First-principles data

| compound | space group | case | method | remark | result | measured |
|---|---|---|---|---|---|---|
| V5Ru6Si | Cmmm | - | HSE06 hybrid DFT | doubtful: it includes the strain energy of another functional's geometry | E_f -0.51 eV per atom | - |
| polar orthorhombic O2Zr | - | - | HSE06 hybrid DFT | - | unit-cell edge length a 5.268 Å; b-axis length 5.058 Å; cell length c 5.083 Å | a = 5.26, b = 5.068, c = 5.077 Å (diffraction, on the paper's own axes) |
| InScSe3Zn | P21/m | (010) surface, 7.8 Å slab | r2SCAN meta-GGA | - | surface formation energy 0.43 J m⁻² | - |
| Cr2O6Re | P42/mnm | (101) surface, 8.0 Å slab | r2SCAN meta-GGA | - | electron affinity (EA) 4.14 eV | - |
| PtTi | - | (110)-oriented slab, about 8 Å thick, with gold in place of the outermost platinum | HSE06 hybrid DFT | - | calculated bandgap energy 0.00 eV | - |
| ordered Ga0.75Al0.25P0.5Sb0.125As0.375 | Cm | - | r2SCAN meta-GGA | - | cell volume per atom 22.2 Å3/atom | - |
| ordered W0.4Mo0.6S0.4Se1.6 | Cm | ultrathin sheet, 2 layers thick | HSE06+D3(BJ) | - | calculated Eg^dir 1.901 eV; direction-averaged hole mass mh (harmonic mean) 1.121 m0 | - |
| As4Co3La2Pt | P-4m2 | neutral Co-site vacancy (VCo) (4-fold site), 30 atoms/cell | r2SCAN meta-GGA | - | density of states N(E) averaged over approximately EF ± 0.4 eV 0.427 states/eV per atom; electron spin polarization in an energy window around EF 0.25 %; total magnetic moment per cell 2.699 Bohr magnetons; largest atomic spin magnetic moment 1.542 Bohr magnetons | - |
| ordered AlP0.6As0.4 | Cm | - | mBEEF | doubtful: it includes the strain energy of another functional's geometry | E_f -0.73 eV per atom | - |
| A15 Mo3Sn | Pm-3n | Cu substituting for Mo, 1 in 24 | vdW-DF2 | - | density of states N(E) averaged over approximately EF ± 0.4 eV 0.699 states/eV per atom | - |
| ordered Ga0.2Al0.8P0.2As0.8 | Imm2 | (100) surface, 8.0 Å slab | HLE17 | - | electron affinity (EA) 4.64 eV | - |
| Hf2N2Se | P63/mmc | (11-20) surface, 7.2 Å slab | r2SCAN meta-GGA | - | valence band maximum below the vacuum level 6.21 eV | - |
| hexagonal perovskite Ba5Nb4O15 | - | Na on the Ba site (NaBa) (site 3 of 3), 1 out of 5 | HLE17 | - | total magnetic moment per cell 1.008 Bohr magnetons; largest atomic spin magnetic moment 0.174 Bohr magnetons | - |
| ordered Mo0.5W0.5Co2Ni | Cmmm | - | r2SCAN+rVV10 | - | cell volume per atom 11.3 Å3/atom | - |
| Al2GaZr | I4/mmm | - | r2SCAN meta-GGA | - | unit-cell edge length a 3.911 Å; cell length c 9.127 Å | - |
| Al3Ca2Cu7 | P2/m | Hg on the Al site (HgAl) (next to 2 Al and 6 Cu), 1 out of 6 | HSE06 hybrid DFT | doubtful: it includes the strain energy of another functional's geometry | substitution energy E_sub 0.39 eV | - |